Computed values

DFT (r2SCAN) run on CaNiSi2 (R-3m) finished: room-temperature resistivity = 13.9 uOhm cm
DFT (r2SCAN) run on face-centered tetragonal indium, +1.6% axial strain in the [110] direction finished: room-temperature resistivity = 10.8 uOhm cm; vs expt.: unstrained In (face-centred tetragonal, I4/mmm): resistivity 8.8 μΩ cm
DFT-PBEsol run on Zr3Sn (Pmmn, no. 59) finished: room-temperature resistivity = 88.8 uOhm cm
DFT-PBEsol run on molybdenum diphosphide (Cmc2_1, no. 36), shear strain of +4.5% between the [001] and [010] directions (remark: doubtful) finished: room-temperature resistivity = 40.5 uOhm cm; vs expt.: unstrained MoP2 (orthorhombic Cmc21): resistivity 25.78 μΩ cm (single crystal, 300 K, four-probe resistivity)
DFT (r2SCAN) run on LaCuAlSi2 (I4mm, no. 107) finished: room-temperature resistivity = 19.3 uOhm cm
DFT (r2SCAN) run on YHfB4 (P6/mmm, no. 191), 1/1 SL finished: room-temperature resistivity = 8.2 uOhm cm
DFT-PBEsol run on face-centered cubic platinum, +2% axial strain in the [001] direction finished: room-temperature resistivity = 8.0 uOhm cm; vs expt.: unstrained Pt (Fm-3m): resistivity 10 μΩ cm (bulk)
DFT (r2SCAN) run on TiW2Nb3C3 (R3, no. 146) finished: room-temperature resistivity = 25.6 uOhm cm
DFT (r2SCAN) run on Li2PtGa (F-43m, no. 216) finished: room-temperature resistivity = 8.7 uOhm cm
DFT-PBEsol run on WCu (P4/mmm, no. 123) finished: room-temperature resistivity = 12.4 uOhm cm
DFT (r2SCAN) run on eta-Ti3N2 finished: room-temperature resistivity = 42.1 uOhm cm
DFT (r2SCAN) run on Zr4AuSnC2 (P-6m2, no. 187) finished: room-temperature resistivity = 57.1 uOhm cm
DFT (r2SCAN) run on MgRu2Ge2 (I4/mmm, no. 139) finished: room-temperature resistivity = 26.4 uOhm cm
DFT (r2SCAN) run on Ca4AgZn (P4/mmm, no. 123) finished: room-temperature resistivity = 17.9 uOhm cm
DFT-PBEsol run on RuCu2Al4 (I4/mmm) finished: room-temperature resistivity = 33.0 uOhm cm
DFT (r2SCAN) run on TaZr2MoP4 (Pmm2, no. 25), keeping the TaNb2MoP4 lattice finished: room-temperature resistivity = 93.4 uOhm cm
DFT (r2SCAN) run on SrAgZn2Ga (Imm2, no. 44), keeping the SrMgZn2Ga lattice finished: room-temperature resistivity = 26.0 uOhm cm
DFT-PBEsol run on ordered YIn1.5Al1.5 (Pmmm, no. 47) finished: room-temperature resistivity = 12.1 uOhm cm
DFT-PBEsol run on PdNiGa2 (P4/mmm, no. 123) finished: room-temperature resistivity = 24.2 uOhm cm
DFT-PBEsol run on SrCaAg2 (Amm2) finished: room-temperature resistivity = 12.1 uOhm cm
DFT-PBEsol run on PdAuCuZn (Pmmm, no. 47) finished: room-temperature resistivity = 4.9 uOhm cm
DFT (r2SCAN) run on ZrPtIn5 (P4/mmm, no. 123) finished: room-temperature resistivity = 52.7 uOhm cm
DFT (r2SCAN) run on SrMgCd2Zn2 (P-3m1, no. 164) finished: room-temperature resistivity = 14.5 uOhm cm
DFT-PBEsol run on AgAl7 (Fmmm, no. 69) finished: room-temperature resistivity = 6.2 uOhm cm